Simulation summary

crystal, symmetry, case, method, remark, result, lab value
PF3, Ama2, at 2 GPa, SG4, doubtful, directional harmonic mean hole mass ⟨1/m_h*⟩⁻¹ 5.687 m₀, -
AlB₂, P6/mmm, -, DFT-PBEsol, without LO-TO splitting, highest Γ-point phonon frequency 984 cm^-1, "highest zone-centre phonon 980 cm⁻¹ (hexagonal AlB2-type, Raman scattering)"
BiSb3P4Se4, P1, on the lattice of BiSb3P4S4, rVV10, -, Hill shear modulus 14.09 GPa; modulus of elasticity (Hill average) 36.26 GPa; Poisson's ratio (Voigt–Reuss–Hill average) 0.287, -
Rh3PO7, R3m, -, SevenNet-0 (machine-learned potential), -, mean atomic volume 12.4 Å³ per atom, -
RuBaO₄, I4₁/a, cell parameters taken from CaRuO₄, MS1, -, largest local magnetic moment (spin contribution) 1.051 Bohr magnetons, -
Pt₂SnHfS₈, P2/m, -1% isotropic strain within the (001) plane, r2SCAN+rVV10, -, a-axis length 6.175 Å; lattice parameter b 3.551 Å; lattice parameter c 11.34 Å; density ρ 6.304 g/cm³; mean distance to the closest neighbouring atom 2.459 Å; shortest center-to-vertex distance in the Hf coordination polyhedron 2.523 Å, -
GaNi₂Pt, I4̄m2, at a pressure of 7.5 GPa, DFT (r2SCAN), -, volume change -3.180 %, -
BaNiCl6, R-3m, at 1 GPa, BEEF-vdW, -, strong-absorption onset (α = 10 μm⁻¹) 0.803 eV; optical reflectivity at a wavelength of 589 nm 14.67 %; index of refraction n for 589 nm light 1.227; absorption index k at 589 nm 0.890; index of refraction n for 193 nm light 2.112; absorption index k at 193 nm 0.294, -